## ordered Zr0.5Ti0.5SnS4 (C2/m), -3.6% biaxial strain in the (001) plane
AM05 results
remark: doubtful: the gap is so narrow that the bands may be crossed or inverted
calculated E_g (direct): 0.065 eV

## GeSiO4 (Cmmm), +1.5% uniaxial strain along [100]
GW (G0W0 from PBE) results
calculated E_g (direct): 4.954 eV

## HfPt3Se8 (hafnium platinum selenide), sheet, +2.4% biaxial strain in its plane
GFN1-xTB (tight binding) results
calculated E_g (direct): 0.756 eV

## AlSb (F-43m)
PBE0@PBE results
calculated E_g (direct): 2.567 eV
experiment: smallest direct gap = 2.22 eV (single crystal, 300 K, p-type, electroreflectance)

## MgZn2O3 (magnesium zinc oxide) (P3m1), P3m1 order with 17% unlike pairs
HSE06 results
calculated E_g (direct): 2.829 eV
experiment: MgZn2O3 (alloy, P63mc): band gap = 3.99 eV (film, optical transmission)

## InCu7O4 (indium copper oxide) (C2/m), -1% uniaxial strain along [001]
LDA results
calculated E_g (direct): 0.683 eV

## InScO3 (P63/mmc)
r2SCAN0 results
calculated E_g (direct): 5.098 eV

## ordered Cd0.25Zn0.75S0.5Se0.5 (P3m1), -2.4% uniaxial strain along [1-100]
r2SCAN0 results
calculated E_g (direct): 2.655 eV